At the DFT (r2SCAN) level, EuMg(CO3)2 (R-3c) (remark: the magnetic order is undecided) shows a maximum local moment m_max of 6.79 Bohr magnetons, a μ_0M of 0.71 T and a ferromagnetic stabilization energy relative to the lowest competing magnetic order of 0.0 meV per magnetic atom.
According to DFT (PBE), PbVO3 (P4mm) has a maximum local moment m_max of 0.65 Bohr magnetons, a μ_0M of 0.00 T and a ferromagnetic stabilization energy relative to the lowest competing magnetic order of -17 meV per magnetic atom.
According to r²SCAN+rVV10, CsMnFeTe3 (C2/m) has a maximum local moment m_max of 4.02 Bohr magnetons, a μ_0M of 0.00 T and a ferromagnetic stabilization energy relative to the lowest competing magnetic order of -335.6 meV per magnetic atom.
At the DFT (r2SCAN) level, GdRhPtSi (Cmcm) (remark: the magnetic order is undecided) shows a maximum local moment m_max of 7.05 Bohr magnetons, a μ_0M of 1.14 T, a magnitude of the spin polarisation P at the Fermi energy of 17 % and a ferromagnetic stabilization energy relative to the lowest competing magnetic order of 0.0 meV per magnetic atom.
At the DFT (r2SCAN) level, Ba2Co4Ge3As (Amm2) shows a maximum local moment m_max of 1.38 Bohr magnetons, a μ_0M of 0.00 T, a magnitude of the spin polarisation P at the Fermi energy of 0.0 % and a ferromagnetic stabilization energy relative to the lowest competing magnetic order of -29 meV per magnetic atom.
According to r²SCAN+U, ZnNiF5 (C2/c) has a maximum local moment m_max of 0.96 Bohr magnetons, a μ_0M of 0.00 T and a ferromagnetic stabilization energy relative to the lowest competing magnetic order of -1 meV per magnetic atom.
At the r²SCAN+U level, cesium tetrafluoromanganate(II) (Pnma) (remark: the magnetic order is undecided) shows a maximum local moment m_max of 4.00 Bohr magnetons, a μ_0M of 0.00 T and a ferromagnetic stabilization energy relative to the lowest competing magnetic order of 0.0 meV per magnetic atom.
At the DFT (r2SCAN) level, Ra3Fe4O8Cl2 (C2/m) shows a maximum local moment m_max of 3.46 Bohr magnetons, a μ_0M of 0.00 T and a ferromagnetic stabilization energy relative to the lowest competing magnetic order of -514 meV per magnetic atom.
At the DFT (r2SCAN) level, Li5Fe3N4 (I-42m) shows a maximum local moment m_max of 3.01 Bohr magnetons and a μ_0M of 0.31 T.
At the r²SCAN+U level, Cs2CrTiCl6 (C2/m) (remark: the magnetic order is undecided) shows a maximum local moment m_max of 3.42 Bohr magnetons, a μ_0M of 0.00 T and a ferromagnetic stabilization energy relative to the lowest competing magnetic order of -92.2 meV per magnetic atom.
According to r²SCAN+U, UO (R-3m) has a maximum local moment m_max of 2.33 Bohr magnetons, a μ_0M of 0.00 T, a magnitude of the spin polarisation P at the Fermi energy of 0.0 % and a ferromagnetic stabilization energy relative to the lowest competing magnetic order of -84 meV per magnetic atom.
At the r²SCAN+U level, monoclinic iron(III) niobate (P2/c) shows a maximum local moment m_max of 3.99 Bohr magnetons, a μ_0M of 0.00 T and a ferromagnetic stabilization energy relative to the lowest competing magnetic order of -18 meV per magnetic atom.
According to DFT (r2SCAN), LuCo4In (F-43m) has a maximum local moment m_max of 1.83 Bohr magnetons, a μ_0M of 0.87 T and a magnitude of the spin polarisation P at the Fermi energy of 57 %. In experiments on LuCo4In (F-43m), the saturation moment per atom is 0.5717 μB (single crystal, 5 K, SQUID magnetometry).
According to DFT (r2SCAN), Gd2LuFeO6 (Cmc2_1) has a maximum local moment m_max of 6.82 Bohr magnetons, a μ_0M of 0.78 T and a ferromagnetic stabilization energy relative to the lowest competing magnetic order of -18 meV per magnetic atom.
According to r²SCAN+rVV10, Mn(NH3)H2 (C2/m) has a maximum local moment m_max of 3.43 Bohr magnetons, a μ_0M of 0.00 T and a ferromagnetic stabilization energy relative to the lowest competing magnetic order of -147 meV per magnetic atom.
At the r²SCAN+rVV10 level, CeAcF6 (P2_1/m) (remark: the magnetic order is undecided) shows a maximum local moment m_max of 0.95 Bohr magnetons, a μ_0M of 0.10 T and a ferromagnetic stabilization energy relative to the lowest competing magnetic order of 0.0 meV per magnetic atom.